rev-vdW-DF2 predicts that vacancy-ordered double perovskite Rb2TeBr6 (space group Fm-3m) has a cell volume per atom of 34.4 Å3/atom.
In experiments on Co2 Fe1 Ga1 (Fm-3m), the volume is 11.80 Å³/atom (diffraction). MACE-MPA-0 (a learned potential that was trained on PBE), at its own relaxed structure and not DFT's predicts that cubic Co2 Fe1 Ga1 (space group Fm$\bar{3}$m) has a cell volume per atom of 11.8 Å3/atom.
When Ba5 In4 S7 Te4 (Imm2) is measured, the volume is 31.43 Å³/atom (293 K, diffraction). SCAN predicts that orthorhombic Ba5 In4 S7 Te4 (space group Imm2) has a cell volume per atom of 32.1 Å3/atom.
Experiment gives Lu1 Pr1 Se3 (Cmcm) a volume of 25.67 Å³/atom (193 K, diffraction). r2SCANh predicts that orthorhombic Lu1 Pr1 Se3 (space group Cmcm) has a cell volume per atom of 26.4 Å3/atom.
As measured, TlBr (Pm-3m) has a volume of 31.52 Å³/atom (diffraction). optB88-vdW predicts that CsCl-type TlBr has a cell volume per atom of 31.9 Å3/atom.
As measured, FeTiO3 (R-3) has a volume of 10.53 Å³/atom (diffraction). PBE+D3 predicts that ilmenite FeTiO3 (space group R-3) has a cell volume per atom of 10.3 Å3/atom.
Experiment gives SrCO3 (Pnma) a volume of 12.84 Å³/atom (diffraction). RPBE gives strontianite (SrCO3) (space group Pnma) a cell volume per atom of 14.2 Å3/atom.
When Zr3N4 (I-43d) is measured, the volume is 10.94 Å³/atom (diffraction). HSEsol gives c-Zr3N4 (space group I-43d) a cell volume per atom of 10.7 Å3/atom.
As measured, HoPt2 (Fd-3m) has a volume of 18.19 Å³/atom (diffraction). r2SCAN+D3 gives HoPt2 (space group Fd-3m) a cell volume per atom of 18.1 Å3/atom.
In experiments on Co2Si (Pnma), the volume is 10.89 Å³/atom (diffraction). r2SCAN0 gives orthorhombic Co$_{2}$Si a cell volume per atom of 11.2 Å3/atom.
In the lab, BiOBr (P4/nmm) shows a volume of 20.64 Å³/atom (diffraction). BEEF-vdW gives tetragonal BiOBr a cell volume per atom of 23.7 Å3/atom.
Experiment gives CuInSe2 (I-42d) a volume of 24.26 Å³/atom (diffraction). optB86b-vdW gives α-CuInSe$_{2}$ a cell volume per atom of 24.9 Å3/atom.
In experiments on MgAl2O4 (Fd-3m), the volume is 9.45 Å³/atom (diffraction). PET-OMat (a learned potential that was trained on PBE), at its own relaxed structure and not DFT's gives MgAl2O4 spinel (space group Fd-3m) a cell volume per atom of 9.7 Å3/atom.
Experiment gives BaTe (Fm-3m) a volume of 42.62 Å³/atom (diffraction). revPBE gives rock salt BaTe (space group Fm$\bar{3}$m) a cell volume per atom of 45.5 Å3/atom.
In the lab, Cl4 Cs2 Cu1 (Pnma) shows a volume of 32.86 Å³/atom (diffraction). r2SCAN+rVV10 gives orthorhombic Cl4 Cs2 Cu1 (space group Pnma) a cell volume per atom of 31.6 Å3/atom.
Experimentally, BeAlSiO4(OH) (P21/c) has a volume of 8.67 Å³/atom (diffraction). BEEF-vdW predicts that BeAlSiO4(OH) (space group P21/c) has a cell volume per atom of 9.0 Å3/atom.
Measurements on EuF2 (Fm-3m) find a volume of 16.23 Å³/atom (diffraction). revPBE gives fluorite EuF$_{2}$ a cell volume per atom of 17.7 Å3/atom.
Measurements on TiPt (Pm-3m) find a volume of 16.26 Å³/atom (diffraction). vdW-DF-cx gives B19 TiPt (space group Pmma) a cell volume per atom of 15.2 Å3/atom.
PET-MAD (a learned potential that was trained on r2SCAN), at its own relaxed structure and not DFT's predicts that zinc-blende GaSb (space group F-43m) has a cell volume per atom of 28.9 Å3/atom.
optB86b-vdW predicts that tetragonal CsPb2Br5 (space group I4/mcm) has a cell volume per atom of 33.5 Å3/atom.
Experimentally, B1 Li2 Pt3 (P4332) has a volume of 12.84 Å³/atom (diffraction). LAK predicts that cubic B1 Li2 Pt3 (space group P4$_{3}$32) has a cell volume per atom of 13.5 Å3/atom.
SCAN gives orthorhombic La1 Rh1 (space group Cmcm) a cell volume per atom of 23.4 Å3/atom.
Measurements on Cr1 O4 Sr1 (P21/c) find a volume of 14.26 Å³/atom (diffraction). BEEF-vdW predicts that monoclinic Cr1 O4 Sr1 (space group P2$_{1}$/c) has a cell volume per atom of 15.3 Å3/atom.
When Cd6 Yb1 (I23) is measured, the volume is 22.76 Å³/atom (diffraction). HSE06+D3 predicts that cubic Cd6 Yb1 (space group I23) has a cell volume per atom of 21.7 Å3/atom.
In the lab, EuTe (Fm-3m) shows a volume of 35.68 Å³/atom (diffraction). HSE gives rock salt EuTe a cell volume per atom of 36.5 Å3/atom.
In the lab, BaNd2CuO5 (P4/mbm) shows a volume of 14.52 Å³/atom (diffraction). r2SCAN+rVV10 gives BaNd2CuO5 (space group P4/mbm) a cell volume per atom of 14.4 Å3/atom.
In the lab, CsAu (Pm-3m) shows a volume of 38.71 Å³/atom (diffraction). PBE0 gives B2 CsAu a cell volume per atom of 41.8 Å3/atom.
Experimentally, ZnBr2 (I41/acd) has a volume of 29.42 Å³/atom (diffraction). optB88-vdW gives ZnBr2 (space group I41/acd) a cell volume per atom of 29.0 Å3/atom.
Measurements on Sb (R-3m) find a volume of 30.14 Å³/atom (diffraction). PBE+D3 predicts that rhombohedral Sb (space group R-3m) has a cell volume per atom of 29.7 Å3/atom.
In the lab, B4 Nd1 (P4/mbm) shows a volume of 10.56 Å³/atom (diffraction). BEEF-vdW gives tetragonal B4 Nd1 (space group P4/mbm) a cell volume per atom of 10.8 Å3/atom.
When LaGaO3 (Pnma) is measured, the volume is 11.74 Å³/atom (diffraction). optB88-vdW predicts that orthorhombic perovskite LaGaO$_{3}$ has a cell volume per atom of 12.1 Å3/atom.
When Y3Sc2Al3O12 (Ia-3d) is measured, the volume is 11.55 Å³/atom (diffraction). revTPSS predicts that Y3Sc2Al3O12 (space group Ia-3d) has a cell volume per atom of 11.8 Å3/atom.